BaC2Co2 (I4/mmm) | BLYP | volume 14 Å³ per atom
HfNNb2 (P4/nmm), biaxial ε∥ = +1%, (001) plane | PET-MAD-S 1.6 (machine-learned potential) | energy relative to the unstrained cell 2.199 meV/atom | mean in-plane stress, positive in tension 2.294 GPa
CuSc2ZrO (P4/mmm) | PBEsol | bulk modulus 128 GPa
In2Ga3N5 (I-4m2) | AM05 | volume 13 Å³ per atom
scandium digermanide (ScGe2) (Cmcm), +2.4% axial strain in the [001] direction | LDA (remark: without LO-TO splitting) | highest zone-center phonon 277 cm⁻¹
Ba6Ge3PbSn2 (C2) | PET-OMat-S (machine-learned potential) | shear modulus (Hill average) 14.39 GPa | Young's modulus (Hill average) 36.65 GPa | highest zone-centre vibration of the computed cell 152.2 cm⁻¹ | energy of mixing from Ba2SnGe and Ba2PbGe in the Amm2 structure 0.240 meV/atom | Poisson's ratio (Hill average) 0.273 | longitudinal speed of sound in a polycrystal 2.917 km/s
CsGeAs (P3m1) | RPA@r2SCAN | formation energy -0.3 eV per atom
AlCaCu (P-6m2) | r2SCAN | volume 21 Å³ per atom
AgCl2Cs (P4/nmm) | r2SCAN+D3(BJ)+SOC | volume 31 Å³ per atom; vs lab value: AgCl2Cs (Cmcm): volume 29.84 Å³/atom (diffraction)
AlAsGaIn2P3 (Cm), biaxial ε∥ = +0.5%, (010) plane | r2SCAN | calculated band gap 1.3 eV
AgAu4In3Sr4 (P1) | LDA (remark: doubtful: it includes the strain energy of another functional's geometry) | energy of mixing from SrAuAg and SrAuIn in the C2/m structure 8.430 meV/atom
Ni2RuW (P4/mmm) | PET-OMat-S (machine-learned potential) | shear modulus (Hill average) 108.2 GPa | Young's modulus (Hill average) 283.4 GPa | energy relative to the I-4m2 structure 6.48 meV/atom | Poisson's ratio (Hill average) 0.309 | longitudinal speed of sound in a polycrystal 5.477 km/s | transverse speed of sound in a polycrystal 2.878 km/s
ordered InCl0.4Br0.6 (C2/m) | PBEsol | bulk modulus 21 GPa
HfO6TaY (P4_2nm) | PBEsol (remark: without LO-TO splitting) | highest zone-center phonon 813 cm⁻¹
Ga4InP2Sb3 (R3m), pressurized to 4 GPa | PET-MAD-S 1.6 (machine-learned potential) | volume 25 Å³ per atom
BrLuMoO4 (P-1), -0.8% axial strain in the [001] direction | PET-OMAD-S (machine-learned potential) | lowest optical phonon at the zone centre (negative if imaginary) 50.98 cm⁻¹
GaH2K (Cmcm) | PBEsol | volume 18 Å³ per atom
antiperovskite OPbSr3 | AM05 | volume 27 Å³ per atom; vs lab value: volume 27.32 Å³/atom (diffraction)
NiAgAl2 (Fm-3m) | rSCAN | volume 14 Å³ per atom
Ag2Ga3 (P-3m1) | PBEsol (remark: without LO-TO splitting) | highest zone-center phonon 171 cm⁻¹
BaNa2S2Se2Sn (C2) | PBEsol | mean distance from the Na site to its 5 nearest neighbours 3.007 Å
CuCNS (P63mc), +1% biaxial strain in the (10-10) plane, other dimensions held | r2SCAN | static dielectric constant 5
CuLiO4Sr2 (P4/mmm), in the unit cell of LiSr2AgO4 | B3PW91 | calculated band gap 2.0 eV
AgK2LiSeTe (I2_12_12_1) | HSE06 | bulk modulus 24 GPa
AgAu3Pd6Sn2 (Cm) | PBEsol | bulk modulus 168 GPa
Ag2In2S3Se (C2), biaxial ε∥ = +1.5%, (001) plane | optB86b-vdW | calculated band gap 0.3 eV
Ca2KRbSb2 (P4mm) | rSCAN | volume 40 Å³ per atom
zinc-blende ZnS (F-43m) | PET-MAD-S 1.6 (machine-learned potential) | mean lattice thermal conductivity at 300 K 45.92 W/(m K) | mean lattice thermal conductivity at 300 K with a single isotope of each element 52.87 W/(m K); vs lab value: thermal conductivity 26.6 W/(m K) (cubic, single crystal, 298 K)
MoNbP3Ta (Cm) | PBEsol | longitudinal speed of sound in a polycrystal 6.805 km/s | transverse speed of sound in a polycrystal 3.968 km/s | elastic Debye temperature 530.8 K
akimotoite (MgSiO3) (R-3), +6.75% shear strain between [11-20] and [0001] | HSE06 (remark: without LO-TO splitting) | highest zone-center phonon 842 cm⁻¹; vs lab value: unstrained MgSiO3 (R-3): highest zone-centre phonon 802 cm⁻¹ (powder, 293 K, Raman spectroscopy)
ordered Sn0.1Si0.9 (Imm2) | PET-OMAD-S (machine-learned potential) | bulk modulus 81 GPa
PtRh5 (P4/mmm) | PBEsol | resistivity from phonons at 300 K (in the basal plane) 5.665 μΩ cm | resistivity from phonons at 300 K (along c) 6.505 μΩ cm | electron-phonon coupling constant λ 0.387 | electrons' mean free path at 300 K 6.797 nm